When Nb2NiAl3 (space group No. 166) is calculated with HSE06, the heat of formation is -0.57 eV atom⁻¹.
We ran PBEsol on Pb5SnS3Te3 (space group No. 156) (remark: doubtful: the gap is so narrow that the bands may be inverted) and found that its electron effective mass m* is 0.13 mₑ.
We ran r2SCAN on Hf3Zr2TiCu6 (space group No. 35) and found that its heat of formation is -0.13 eV atom⁻¹.
When Ta2PdSb3 (space group P-4m2) is calculated with TPSS, the heat of formation is -0.13 eV atom⁻¹.
When Ba3ZrTi2O9 (space group Pmm2) (+1% biaxial strain in the (010) plane) is calculated with PBEsol (remark: doubtful), the direction-averaged hole mass m_h (harmonic mean) is 1.314 mₑ.
In the lab, BaSn2 (P-3m1) shows a volume of 34.65 Å³/atom (293 K, diffraction). When BaSn2 (space group No. 191) is calculated with r2SCAN, the V/N is 36.1 A^3/atom.
We ran r2SCAN on LaLiCdAs2 (space group No. 156) (biaxially strained by +1.5% in the (0001) plane) and found that its V/N is 24.5 A^3/atom.
We ran rVV10 on TaMnPd6 (space group No. 123) and found that its computed band gap E_g is 0.00 eV.
As measured, unstrained SiO2 (phase not stated) has a band gap of 9.0 eV (300 K). We ran HSE06 on orthorhombic tridymite (silica) (space group No. 20) (+2.4% biaxial strain in (010), no Poisson relaxation) and found that its computed band gap E_g is 7.28 eV.
We ran LDA on a 2D slab of MoSeTe (remark: doubtful) and found that its electron affinity (EA) is 3.81 eV.
When InGa5P2Sb4 (space group No. 156) (biaxially strained by -1.5% in the (0001) plane) is calculated with PBEsol, the strain energy is 5.025 meV/atom and the ⟨σ_∥⟩ (tension positive) is -1.968 GPa.
We ran r2SCAN on selenospinel CuRh2Se4 (biaxially strained by -0.75% in the (100) plane) and found that its DOS near E_F (about ±0.4 eV) is 0.443 states/eV per atom, its strain energy is 0.888 meV/atom and its ⟨σ_∥⟩ (tension positive) is -0.896 GPa.
We ran DD-r²SCANH on AgSnCl3 (space group P1) and found that its computed band gap E_g is 4.73 eV.
We ran BEEF-vdW on NdY2O4Cl (space group No. 123) and found that its largest atomic spin magnetic moment is 2.856 μB.
We ran PBEsol on Y8C2BiPb3 (space group No. 38) (biaxially strained by +1.6% in the (001) plane) and found that its V/N is 26.4 A^3/atom.
When C13H10N4O5 (space group No. 5) is calculated with MACE-MPA-0+D3(BJ) (machine-learned potential), the heat of formation is -0.29 eV atom⁻¹.
We ran PET-OMAD-S (machine-learned potential) on Ca4NiSe6 (space group No. 167) and found that its V/N is 23.0 A^3/atom.
We ran r2SCAN on BaSn (space group No. 166) and found that its heat of formation is -0.39 eV atom⁻¹.
When Ir6Pt (space group No. 12) is calculated with r2SCAN, the V/N is 14.4 A^3/atom.
We ran GW (G₀W₀@HSE06) on PbAg2SnS4 (space group No. 23) (starting geometry I222, variant 1) and found that its computed minimum direct energy gap is 1.224 eV.
When Mg2PbBe2Te5 (space group R3m) is calculated with PBEsol, the heat of formation is -0.39 eV atom⁻¹.
When Ag2CuAsO4 (space group No. 1) is calculated with r2SCAN (remark: doubtful: the gap is so narrow that the bands may be inverted), the electron effective mass m* is 1.15 mₑ.
As measured, Sb2Te3 (trigonal, R-3m) has a refractive index of 9. When antimony telluride (space group No. 11) is calculated with r²SCAN+D4, the strong optical absorption onset E_onset at 10 μm⁻¹ is 0.791 eV, the spectral reflectance at 589 nm is 57.09 %, the refractive index at 589 nm is 3.963, the extinction coefficient κ (λ = 589 nm) is 3.509, the refractive index at 193 nm is 0.999 and the extinction coefficient κ (λ = 193 nm) is 1.646.
We ran r2SCAN on MoReIrGe (space group F-43m) and found that its heat of formation is 0.28 eV atom⁻¹.
We ran r²SCAN+rVV10 on ordered NiIr2Ga0.5Al0.5 (space group No. 123) (remark: doubtful) and found that its incompressibility is 268 GPa.
When MoTi3S6Se2 (space group C2/m) is calculated with PET-MAD-S 1.6 (machine-learned potential), the VRH shear modulus G is 33.24 GPa, the aggregate Young's modulus Y (VRH) is 81.65 GPa, the Poisson's ratio (Voigt–Reuss–Hill average) is 0.228, the longitudinal wave velocity of the polycrystalline aggregate is 4.776 km s⁻¹, the polycrystalline transverse sound velocity is 2.834 km s⁻¹ and the Debye temperature Θ_D from the average sound velocity is 345.8 K.
We ran r2SCAN on Ni3Ag2Cu2 (space group No. 107) and found that its crystal density is 9.672 g/cc, its mean nearest-neighbor separation is 2.501 Å, its cell length a is 2.694 Å, its unit-cell parameter c is 24.55 Å and its average first-shell bond length around the Ni site is 2.537 Å.
When FeCo4Cu8 (space group No. 12) (pressurized to 8 GPa) is calculated with r2SCAN, the V/N is 10.9 A^3/atom.
We ran LDA on C22H24S2 (space group No. 2) (pressurized to 1 GPa) (remark: doubtful) and found that its direction-averaged hole mass m_h (harmonic mean) is 2.983 mₑ.
When unstrained Ca2GeO4 (Pnma) is measured, the volume is 14.46 Å³/atom (295 K, diffraction). We ran vdW-DF-cx on K2NiF4-type calcium orthogermanate (uniaxial [110] strain of +1.5%) and found that its V/N is 12.0 A^3/atom.
When MgPdAu6 (space group No. 139) is calculated with r2SCAN, the V/N is 17.1 A^3/atom.
We ran PBEsol on Y2TiNb3Ge4 (space group No. 21) and found that its V/N is 18.9 A^3/atom.